PET-OMAD-S (machine-learned potential) run on altaite (PbTe) finished: shear modulus (VRH average) = 19.82 GPa, polycrystalline Young's modulus (Hill) = 50.94 GPa, elastic stiffness constant C11 = 114.9 GPa, elastic stiffness constant C12 = 1.93 GPa, elastic stiffness constant C44 = 8.03 GPa, ν_VRH = 0.285; vs expt.: shear modulus = 21.1 GPa (300 K, ultrasonic pulse-echo), Young's modulus = 56.9 GPa, C11 = 105.3 GPa (single crystal, 300 K), C12 = 7 GPa (single crystal, 300 K), C44 = 14.04 GPa (single crystal, 200 K), Poisson's ratio = 0.26
LDA run on MoZrCN (R3m, #160) finished: lowest optical phonon frequency at Γ (imaginary shown as negative) = 152.6 cm-1
r2SCAN run on WTiCB (R3m, #160) finished: mean atomic volume = 10.6 Å^3/atom
PBEsol run on FeMg3Si2O8 (Pmc2_1, #26) finished: magnetization M = 0.29 μB/atom
PET-OMat-S (machine-learned potential) run on PbMgSeTe (R3m) (remark: without LO-TO splitting) finished: ω_max(Γ) = 204 cm-1
r²SCAN+rVV10 run on 1T-PtSe2 (remark: doubtful: it relaxed to a cell whose proportions differ from the given one's by over 8%) finished: mean atomic volume = 21.2 Å^3/atom; vs expt.: volume = 20.18 Å³/atom (diffraction)
PW91 run on half-Heusler YNiBi (F-43m) finished: theoretical smallest direct gap = 0.390 eV
revPBE run on Mg3Cd3S5Se (P3m1) (remark: doubtful: it includes the strain energy of another functional's geometry) finished: formation enthalpy = -1.00 eV atom⁻¹
HSE06@PBE run on AlN (P-6m2, #187) finished: theoretical Eg = 1.25 eV; vs expt.: AlN (wurtzite, P63mc): band gap = 6.0 eV (300 K)
WC run on Fe5Co3Ni2 (P4/mmm) finished: magnetization M = 1.99 μB/atom
LDA run on 1T-PtS2, biaxial ε∥ = -3.6%, (0001) plane (remark: doubtful: it relaxed to a cell whose proportions differ from the given one's by over 8%) finished: theoretical Eg = 0.29 eV; vs expt.: unstrained PtS2 (P-3m1): band gap = 0.95 eV (layer-type structure)
HSE06 run on YSc2InN4 (P4mm), -2.25% biaxial strain in the (001) plane finished: theoretical smallest direct gap = 1.416 eV
PBE run on Ba2ZnN2 (I4/mmm) (remark: doubtful: it includes the strain energy of another functional's geometry) finished: formation enthalpy = -0.43 eV atom⁻¹
MACE-MPA-0 (machine-learned potential) run on CoCu (P63/mmc), +0.8% uniaxial strain along [1-100] finished: mean atomic volume = 11.5 Å^3/atom
CHGNet 0.3.0 (machine-learned potential) run on Ga5PAs4 (R3m) finished: mean atomic volume = 23.0 Å^3/atom
HSEsol run on BiTeCl (P63mc), -0.75% uniaxial strain along [0001] finished: theoretical Eg = 1.67 eV; vs expt.: unstrained BiTeCl (polar hexagonal layered, P63mc): band gap = 0.7 eV (optical spectroscopy)
PBE+D3(BJ) run on Sb4SeTe5 (R-3m, #166), ε_biax = -2.25% in the (001) plane, all other strains zero finished: elastic strain energy = 10.74 meV per atom, mean in-plane stress σ∥ (positive = tensile) = -2.535 GPa
r2SCAN run on GeSiO4 (C2, #5), +1.5% strain applied along the [001] axis finished: mean atomic volume = 16.7 Å^3/atom
PBE0@PBE run on GaInTe2, sheet finished: theoretical Eg = 2.68 eV
PET-OMat-S (machine-learned potential) run on wurtzite AlP (P6_3mc, #186) finished: mean atomic volume = 20.9 Å^3/atom
PBEsol run on NaBiF6 (R-3) finished: formation enthalpy = -2.17 eV atom⁻¹
MACE-MPA-0 (machine-learned potential) run on HgZn5Te6 (P3m1, #156) finished: elastic stiffness constant C44 = 16.66 GPa
MACE-MPA-0 (machine-learned potential) run on MnVC2 (P-6m2), -1% uniaxial strain along [0001] finished: mean atomic volume = 8.6 Å^3/atom
PBE run on Ga3InNSb3 (R3m, #160) finished: D_calc = 5.675 g/cm3, nearest-neighbor distance averaged over all atoms = 2.327 Å, lattice parameter along the a axis = 8.323 Å, c-axis lattice parameter = 10.29 Å, mean distance between the nitrogen site and the 4 closest atoms = 2.136 Å
r2SCAN run on TiSiC2 (P3m1), -1.6% uniaxial strain along [1-100] (remark: doubtful: it includes the strain energy of another functional's geometry) finished: elastic strain energy = 1.803 meV per atom
PBEsol run on NbCo4Ni3Si4 (Pm) finished: formation enthalpy = -0.49 eV atom⁻¹
PBEsol run on Bi4PO4Cl (C2/m, #12) finished: bulk modulus B0 = 68 GPa
LDA run on RuO4 (C2/c, #15) finished: me* = 2.61 m0
PBEsol run on ZnPb2Se3 (P3m1, #156) finished: me* = 0.43 m0
PBEsol run on 3R-RhCuO2, ε_biax = +3% in the (0001) plane, all other strains zero finished: lowest optical phonon frequency at Γ (imaginary shown as negative) = 136.4 cm-1
PET-OMAD-S (machine-learned potential) run on δ2-MoN finished: mean atomic volume = 9.8 Å^3/atom; vs expt.: MoN (P63mc): volume = 10.01 Å³/atom (diffraction)
PBE run on SiC (P63/mmc) (remark: doubtful: it includes the strain energy of another functional's geometry) finished: energy relative to the P3m1 phase = 787.8 meV per atom